Simulation summary

We ran OFR2 on Cu at the Ni position in orthorhombic Sc3Ni4Ge2Si2 (Immm, no. 71) (25% Cu) and found that its density of states within about 0.4 eV of the Fermi level is 0.481 states/eV per atom.
When a neutral O interstitial in orthorhombic NbPtB (Cmcm, no. 63) (30-atom cell) is calculated with r2SCAN, the largest shift of a host atom is 0.325 Å.
When Mn at the Mo position in tetragonal ordered W0.5Mo0.5Si (P4mm, no. 99) (1 in 8) is calculated with PBEsol, the substitution energy is 0.47 eV.
When neutral Ir on the Rh site in cubic MgIrRhAl (F-43m, no. 216) (32-atom cell, from the pure elements) is calculated with r2SCAN+D3(BJ)-ATM (remark: doubtful: it includes the strain energy of another functional's geometry), the formation energy is 0.27 eV.
We ran HSE03 on rhombohedral ZnV2O4 (R3m, no. 160) (remark: doubtful) and found that its computed widest gap near the Fermi level is 2.115 eV, its computed gap between filled and empty levels is 2.115 eV and its largest spin moment on one atom is 1.838 μB. In experiments on ZnV2O4 (Fd-3m), the ordered moment is 0.65 μB (for V, in the slightly tetragonal phase below 51 K, at 1.8 K, by neutron diffraction, on a powder).
We ran PBEsol on tetragonal Ca2LaNi (P4mm, no. 99) and found that its density of states within about 0.2 eV of the Fermi level is 0.966 states/eV per atom and its mean Fermi velocity is 2.436 10⁵ m/s.
When the (111) surface of vacancy-ordered double perovskite cesium hafnium bromide (Fm-3m, no. 225) (18.7 Å film) is calculated with rMS-RPBEl (remark: doubtful: it includes the strain energy of another functional's geometry), the surface energy is 0.01 J/m2.
When orthorhombic Ca4AuSnN2 (Amm2, no. 38) is calculated with r2SCAN, the volume is 21.0 Å³/atom.
We ran TM on a (110) film of CsSnS3 (about 7 Å thick) and found that its ionization potential is 5.13 eV.
When the (10-10) surface of trigonal Sn2NiF6 (P-3, no. 147) (20.3 Å film) is calculated with HSE03, the computed band gap is 4.14 eV.
We ran r2SCAN on Co substituting for Pt (next to 12 Pt) in Pt7Cu (Fm-3m) (1 in 28) and found that its lattice constant a is 7.786 Å, its mean distance from the doped site to its 12 nearest neighbours is 2.713 Å and its change in volume per atom is -0.730 %.
When A15 Ti3Pd is calculated with r2SCAN+SOC, the density of states within about 0.4 eV of the Fermi level is 1.244 states/eV per atom.
We ran HSE06 on the (10-11) surface of hexagonal MnSn (P6/mmm, no. 191) (4.2 Å film) (remark: doubtful: it includes the strain energy of another functional's geometry) and found that its surface energy is 0.71 J/m2.
When neutral Mo on the Ag site in orthorhombic Mo4Pt3Ag (Cmm2, no. 35) (32-atom cell) is calculated with r2SCAN, the mean outward shift of the defect site's first shell of neighbours is -0.033 Å and the largest shift of a host atom is 0.078 Å.
When Mn at the Sb position in monoclinic Sc3Sb2Te (C2/m, no. 12) (1 in 10) is calculated with r2SCAN, the density of states within about 0.4 eV of the Fermi level is 0.350 states/eV per atom.
When Be at the Si position in A15 trivanadium silicide (1 in 8) is calculated with PBEsol, the density of states within about 0.4 eV of the Fermi level is 1.295 states/eV per atom.
We ran HISS on the (110) surface of tetragonal Sc5Co4Cu (P4/mmm, no. 123) (8.7 Å film) (remark: doubtful: it includes the strain energy of another functional's geometry) and found that its surface energy is 2.01 J/m2.
We ran PBEsol on a neutral C-site vacancy (next to 3 Ti and 3 V) in rhombohedral WTi2VC4 (R-3m, no. 166) (32-atom cell, from the pure elements) and found that its formation energy is 0.44 eV.
We ran HSE06 on the (100) surface of orthorhombic LaSc2Ga4 (Immm, no. 71) (10.2 Å film) and found that its work function is 3.77 eV.
When Br at the Se position in tetragonal Ti5Se4 (I4/m, no. 87) (1 in 12) is calculated with r2SCAN, the lattice constant a is 9.693 Å, the lattice constant c is 3.485 Å, the mean distance from the doped site to its 6 nearest neighbours is 2.677 Å and the change in volume per atom is -0.061 %.
When tetragonal SrNiSi3 (I4mm, no. 107) is calculated with MACE-MPA-0 (machine-learned potential), the formation energy is -0.46 eV/atom.
When rhombohedral In2CrAlO6 (R3, no. 146) is calculated with HSE06, the computed band gap is 3.30 eV.
We ran r2SCAN on orthorhombic ordered Sr0.5Ca0.5TiO3 (Pmc21, no. 26) and found that its lattice constant a is 7.713 Å, its lattice constant b is 5.473 Å and its lattice constant c is 5.498 Å.
When cubic NbFeIrAl (F-43m, no. 216) is calculated with r2SCAN+rVV10, the magnetic moment is 0.25 μB/atom.
We ran PET-OMat-S+D3(BJ) (machine-learned potential) on rhombohedral Ag3TaSSe3 (R3m, no. 160) and found that its volume is 27.9 Å³/atom.
We ran PBEsol on the neutral Hf self-interstitial in orthorhombic Hf5Ga2Sb (Fmmm, no. 69) (32-atom cell, from the pure elements) and found that its formation energy is 3.75 eV.
When Cu at the Ca position in cubic Ca3PBr3 (Pm-3m, no. 221) (8.33% Cu) is calculated with DSH, the computed gap between filled and empty levels is 3.106 eV, the net spin moment of the cell is 1 μB and the largest spin moment on one atom is 0.903 μB.
When a neutral Ga vacancy in GaAl5As2Sb4 (P3m1) (48-atom cell) is calculated with Hartree-Fock (remark: doubtful), the net spin moment of the cell is 0.500 μB and the largest spin moment on one atom is 0.173 μB.
When Ge at the P position (site 1 of 3) in trigonal In6N2P3As (P3m1, no. 156) (1 in 9) is calculated with LDA (remark: doubtful: it includes the strain energy of another functional's geometry), the substitution energy is 1.31 eV.
We ran PBEsol on SrTl2P2 (C2/m) and found that its density of states within about 0.4 eV of the Fermi level is 0.082 states/eV per atom.
When Y at the Sc position in hexagonal ScCuIn (P63/mmc, no. 194) (1 in 12) is calculated with HSE06, the substitution energy is -0.07 eV.
We ran r2SCAN on WSiGe (P3212) and found that its shear modulus (Hill average) is 134.9 GPa, its Young's modulus (Hill average) is 333.7 GPa, its energy of mixing from WSi2 and WGe2 in the P6222 structure is 34.78 meV/atom, its Poisson's ratio (Hill average) is 0.237, its longitudinal speed of sound in a polycrystal is 5.938 km/s and its transverse speed of sound in a polycrystal is 3.486 km/s.